O4SiSn [Cmmm] was studied in SCAN, where its heat of formation equals -2.31 eV per atom.

Within LDA, MnFePtNi [Pmmm] (at 4.5 GPa) is found to have a DOS within ~0.4 eV of EF of 1.099 states/eV per atom and a max. atomic spin moment ms of 2.806 Bohr magnetons.

C2H8Cl2N4S2Zn [P-1] was studied in rVV10, where its bulk elastic modulus equals 13 GPa.

HfS3Se5Zr3 [Cm] ([010]–[100] shear strain: +4.5%) was studied in HSE06+D3, where its calculated E_gap equals 1.09 eV.

GaMgNi2 [Fm-3m] (using the MgPd2Ga cell parameters) was studied in LDA, where its DOS within ~0.2 eV of EF equals 0.671 states/eV per atom, its average band velocity magnitude at EF equals 5.034 10⁵ m/s and its max. atomic spin moment ms equals 0.000 Bohr magnetons.

Within HSE06, BaMoO6W [P-31m] (remark: doubtful: a missing or small moment may come from starting with too little spin, or none) is found to have a net magnetic moment μ of 0.14 μ_B/atom.

Within SevenNet-0 (machine-learned potential), MgPd2Y3 [P4/mmm] is found to have a bulk elastic modulus of 57 GPa.

As measured, RhSn (P213) has a volume of 16.90 Å³/atom (diffraction). Within SevenNet-l3i5 (machine-learned potential), RhSn [Pnma] (remark: doubtful: it relaxed to a cell whose proportions differ from the given one's by over 8%) is found to have a cell volume per atom of 19.1 Å³ per atom.

Co8Ga [I4/mmm] was studied in MACE-MPA-0 (machine-learned potential), where its cell volume per atom equals 11.3 Å³ per atom.

orthorhombic N2SiZn ([001]–[100] shear strain: +1.5%) was studied in mBJ, where its calculated lowest direct bandgap equals 4.761 eV.

CrCu2GeSe4 [I-42m] ((001)-plane biaxial strain: +1.5%) was studied in PBEsol, where its net magnetic moment μ equals 0.49 μ_B/atom.

Within r²SCAN, Fe6Ge6Re [P6/mmm] is found to have a heat of formation of 0.07 eV per atom.

Within PBEsol, EuHg [Pm-3m] (starting prototype: CsCl) is found to have a net magnetic moment μ of 3.50 μ_B/atom.

Fe3Mn [P2/m] was studied in PET-OMat-S (machine-learned potential) (remark: without LO-TO splitting), where its highest Γ-point phonon frequency equals 313 cm-1.

Within optB88-vdW, Ta2WS4Te2 [P3m1] is found to have a DOS within ~0.2 eV of EF of 0.734 states/eV per atom.

PRuSb [Pmn2_1] was studied in r²SCAN, where its calculated lowest direct bandgap equals 0.924 eV.

Within rev-vdW-DF2, S6SnTiZr [R-3] (R-3 ordered phase, 0% dissimilar pairs) is found to have a cell volume per atom of 21.6 Å³ per atom.

Within HSE06, Au3HfNaTe4 [P-43m] is found to have an electron band mass of 0.17 m_0.

Within GW (G0W0@r2SCAN), Cd5Hg2STe6 [Cm] ((001)-plane biaxial strain: +1.2%) is found to have a calculated lowest direct bandgap of 0.951 eV.

Within HISS+SOC, Ag2AuNi [P4/mmm] (pressurized to 6 GPa) is found to have an average band velocity magnitude at EF of 8.825 10⁵ m/s.

KLuTe2 [R-3m] (on the lattice of KGdTe2) was studied in PBEsol, where its calculated lowest direct bandgap equals 2.308 eV.

In experiments on unstrained AsS3Tl3 (R3m), the volume is 26.41 Å³/atom (diffraction). AsS3Tl3 [R3m] ((0001)-plane biaxial strain: +1.6%) was studied in LAK, where its cell volume per atom equals 30.6 Å³ per atom.

InB2As3 [P63/m] was studied in rVV10, where its cell volume per atom equals 22.1 Å³ per atom.

Within PBEsol, corundum-type Mg4O9Ta2 [P-3c1] ((11-20)-plane biaxial strain: +1%) is found to have an electron band mass of 1.18 m_0.